NbZn15O16 (Cm, #8) was studied in r2SCAN, where its site magnetic moment (max.) equals 0.89 Bohr magnetons, its μ0M equals 0.00 T and its magnitude of the spin polarization at the Fermi level equals 0.00 %.
LiGdTe2 (R-3m) was studied in HSE06, where its theoretical band gap equals 1.29 eV.
The (105) surface of Rh2CaGe2 (I4/mmm, #139) was studied in LDA, where its surface energy equals 1.40 J m-2.
Within r2SCAN, the (0001) surface of Pt4Ag (R-3m) is found to have a surface energy of 1.39 J m-2.
quartz-type AlAsO4 was studied in r2SCAN, where its bulk modulus B equals 34 GPa. Experimentally, AlAsO4 (P3121) has a bulk modulus of 36 GPa (trigonal).
InGd3N (Pm-3m, #221) was studied in r²SCAN+rVV10, where its elongation ratio of the Wulff shape equals 1, its equilibrium morphology flatness equals 1, its fractional area of the dominant set of symmetry-equivalent faces on the Wulff polyhedron equals 36 %, its mean surface energy of the equilibrium morphology equals 1.399 J m-2, its formation energy at a particle size of 5 nm equals -0.869 eV/atom and its sphericity of the Wulff shape equals 0.97.
beta-Ga2O3 (C2/m, #12) was studied in DD-r²SCANH with spin-orbit coupling, where its theoretical band gap equals 5.50 eV. In the lab, it shows a band gap of 4.8 eV.
Within r2SCAN, NiCo3 (P63/mmc, #194) is found to have a modulus of rigidity of 115 GPa and a Young's modulus of 294 GPa.
Within r²SCAN+rVV10, In4(P2S6)3 (P21/c) is found to have a net magnetic moment μ of 0.00 Bohr magnetons per atom.
Within r²SCAN+rVV10, CdSc2Se4 (Fd-3m) is found to have an average volume per atom of 25.3 Å^3/atom.
BaSnSb2 (I4/mcm) was studied in r²SCAN+rVV10, where its bulk modulus B equals 36 GPa.
Within r²SCAN+rVV10, ZnNa2Br4 (Pnma, #62) is found to have a ρ of 3.57 g/cc, an energy relative to competing phases of -2 meV per atom and a cohesive energy (E_coh) of 2.87 eV/atom.
AlSiCN (P3m1, #156) was studied in r2SCAN, where its theoretical direct band gap equals 4.78 eV.
Within optB86b-vdW, WSe11F72 (P-3) is found to have an average volume per atom of 14.0 Å^3/atom.
The (001) surface of NbPdGe (Pnma) was studied in r²SCAN+rVV10, where its work function Φ equals 4.37 eV.
Within r2SCAN, NiVTe2 (P-3m1) (no spin) is found to have an average volume per atom of 19.2 Å^3/atom.
Al2MgSc (P4/mmm, #123) was studied in BEEF-vdW, where its ρ equals 2.73 g/cc, its energy relative to competing phases equals 28 meV per atom and its electronic DOS g(EF) equals 0.33 per eV per atom.
MoTi2C2 (C2/m, #12) was studied in r2SCAN, where its net magnetic moment μ equals 0.00 Bohr magnetons per atom.
Within r2SCAN, the (11-1) surface of SnNiCu2O4 (P2/m, #10) is found to have a r2SCAN-calculated hydrogen adsorption energy ΔE_H of -0.15 eV.
orthorhombic Ba2SiO4 (Pnma) was studied in HSE06, where its net magnetic moment μ equals 0.00 Bohr magnetons per atom.
Within r2SCAN, Zr3AlC2 MAX phase (P63/mmc) is found to have a net magnetic moment μ of 0.00 Bohr magnetons per atom.
NbO(AsO4) (P4/nmm) was studied in r2SCAN, where its bulk modulus B equals 101 GPa.
Within a hybrid's calculation of manganese's light (HSE06 ΔSCF on r²SCAN+U's structure, scaled to measurement), MgNa2GeO4 (Pc, #7) is found to have a Mn²⁺ emission energy of 2.357 eV.
Al7MgLa8O24 (Pm-3m, #221) was studied in r2SCAN, where its bulk modulus B equals 201 GPa.